DFT results

1. trigonal ReTaTe4 (space group P-3m1, #164), at 6 GPa: WC calculated band gap 0.0 eV
2. rhombohedral B4Ga3O12Sc (space group R32, #155): GGA-PBE calculated band gap 3.6 eV
3. zinc-blende AlAs (space group F-43m): PBE+D3(BJ) calculated band gap 1.6 eV; vs experiment: band gap 2.16 eV (298 K)
4. trigonal GaN3Y2 (space group P3m1, #156): PBEsol0 calculated band gap 2.2 eV
5. 10H-CSi (space group P3m1, #156), +2.4% uniaxial strain along [1-100]: HSE06@PBE calculated band gap 2.8 eV; vs experiment: unstrained CSi (4H, P63mc): band gap 3.23 eV (300 K)
6. trigonal Hf2S6Zr (space group P-3m1, #164), +3% shear strain between [11-20] and [1-100]: HSE06@PBE calculated band gap 1.6 eV
7. GeSi2 (space group Imm2), +1.6% biaxial strain in the (001) plane: GW (G₀W₀@PBE) calculated band gap 0.7 eV
8. monoclinic InS2Se2V (space group Cm, #8): PBE+D3(BJ) calculated band gap 0.0 eV
9. hexagonal InTe (space group P-6m2, #187), on the lattice of InSe: LDA (remark: doubtful: the gap is so narrow that the bands may be crossed or inverted) calculated band gap 0.1 eV; vs experiment: unstrained InTe (I4/mcm): band gap 0.22 eV (polycrystal, optical absorption)
10. GaAl2 (space group C2/c), at 8 GPa: RPBE calculated band gap 0.0 eV
11. hexagonal CoRh (space group P-6m2, #187), -1% biaxial strain in the (0001) plane: GGA-PBE calculated band gap 0.0 eV
12. orthorhombic BaCuO3Sr (space group Imm2, #44): LDA calculated band gap 0.0 eV
13. monoclinic HfO2 (space group P21/c), -0.5% biaxial strain in the (010) plane: LDA calculated band gap 3.9 eV; vs experiment: unstrained HfO2 (monoclinic, P21/c): band gap 5.7 eV
14. tetragonal Cl4K2Pd (space group P4/mmm, #123): HSE06@PBE calculated band gap 3.1 eV; vs experiment: optical gap 1.83 eV (single crystal, 8 K, optical absorption)
15. orthorhombic Al3As2P (space group Imm2, #44), +1% uniaxial strain along [010]: PBEsol+SOC calculated band gap 1.2 eV
16. hcp Cu, started as P-3m1: GGA-PBEsol calculated band gap 0.0 eV; vs experiment: Cu (Fm-3m): band gap 0 eV (a metal, no gap)
17. rhombohedral CoNi6Pd (space group R-3m, #166), at 20 GPa: GGA-PBEsol calculated band gap 0.0 eV
18. hexagonal K3Sb: HSE06@PBE calculated band gap 0.9 eV; vs experiment: band gap 1.1 eV (hexagonal, Na3As type, n-type)
19. rhombohedral GaIn3S2Se2 (space group R3m, #160): PBE+D3(BJ) calculated band gap 0.5 eV
20. tetragonal AlBa2O6Ta (space group P4/mmm, #123): HSE06@PBE calculated band gap 2.7 eV
21. Zn2SnGeN4 (space group Pc), at 2.5 GPa: HSE06@PBE calculated band gap 2.1 eV
22. trigonal As3GaIn2 (space group P3m1, #156): GGA-PBEsol calculated band gap 0.0 eV
23. AgSn2 (space group P6/mmm), at 4 GPa: AM05 calculated band gap 0.0 eV
24. Sb4SeS5 (space group P21/m): GGA-PBE calculated band gap 1.1 eV